We ran r2SCAN on orthorhombic HgLi$_2$SiO$_4$ (No. 31) and found that its volume is 11.2 Å³/atom. We ran r2SCAN on trigonal CoFe$_5$Sc$_3$ (No. 164) and found that its volume is 14.5 Å³/atom. We ran r²SCANh on trigonal VAlO$_4$ (No. 152) and found that its volume is 15.4 Å³/atom. We ran r2SCAN on orthorhombic In$_4$Pt$_2$Hf$_5$ (No. 62) and found that its volume is 20.4 Å³/atom. When Cs2MnSe2 (Ibam) is calculated with r²SCAN+rVV10, the volume is 43.2 Å³/atom. When triclinic SiO$_2$ (No. 2) is calculated with r2SCAN, the volume is 17.3 Å³/atom. In experiments on SiO2 (P3121), the volume is 12.56 Å³/atom (diffraction). When Y5GaTe5 (C2/m) is calculated with r²SCAN+rVV10, the volume is 31.0 Å³/atom. When monoclinic BiCa$_2$I (No. 15) is calculated with r2SCAN, the volume is 35.4 Å³/atom. We ran r2SCAN on orthorhombic NaHfO$_5$As (No. 33) and found that its volume is 15.5 Å³/atom. We ran r2SCAN on rhombohedral UHgO$_4$ (No. 166) and found that its volume is 13.1 Å³/atom. When monoclinic BiLuNa$_2$Te$_4$ (No. 10) is calculated with r²SCAN+rVV10, the volume is 31.2 Å³/atom. We ran r²SCAN+rVV10 on orthorhombic Rh$_3$InTe$_2$S$_3$ (No. 29) and found that its volume is 18.6 Å³/atom. We ran r2SCAN on Cs4Rb2MgV2PoO8 (I-4) and found that its volume is 28.1 Å³/atom. We ran r2SCAN on Ni7CuGeSi3 (Pm) and found that its volume is 11.0 Å³/atom. When Ca2PdAu (P4/mmm) is calculated with r2SCAN, the volume is 22.5 Å³/atom. When cubic La$_4$C$_3$ (No. 220) is calculated with r²SCAN+rVV10, the volume is 21.4 Å³/atom. When triclinic Os$_2$K$_2$O$_9$ (No. 2) is calculated with r2SCAN, the volume is 15.7 Å³/atom. We ran HSE06 on orthorhombic SnMg$_2$O$_4$ (No. 62) and found that its volume is 11.7 Å³/atom. When Ni4GeAs (P21/m) is calculated with r2SCAN, the volume is 12.1 Å³/atom. When rhombohedral TiSr$_4$O$_6$ (No. 167) is calculated with r2SCAN, the volume is 14.8 Å³/atom. We ran r²SCAN+rVV10 on 4Ha-TaSe$_2$ and found that its volume is 22.3 Å³/atom. Measurements on TaSe2 (P63/mmc) find a volume of 21.58 Å³/atom (diffraction). When tetragonal ordered Ba$_{0.5}$Sr$_{0.5}$O (No. 123) is calculated with HSE06, the volume is 19.3 Å³/atom. We ran r2SCAN on hexagonal Ta$_3$AsS$_6$ (No. 173) and found that its volume is 19.5 Å³/atom. We ran r2SCAN on orthorhombic NiNbSi (No. 62) and found that its volume is 13.4 Å³/atom.